How well do first-principles methods describe Cs2CaH4 (I4/mmm)?

Lattice constant a. Calculations give 4.607 Å with DFT-HSE06 and 4.59 Å with DFT-r2SCAN. Measurements give 4.597 Å (diffraction).

Lattice constant c. Calculations give 15.53 Å with DFT-r2SCAN and 15.55 Å with DFT-HSE06. In the lab it is 15.528 Å (diffraction).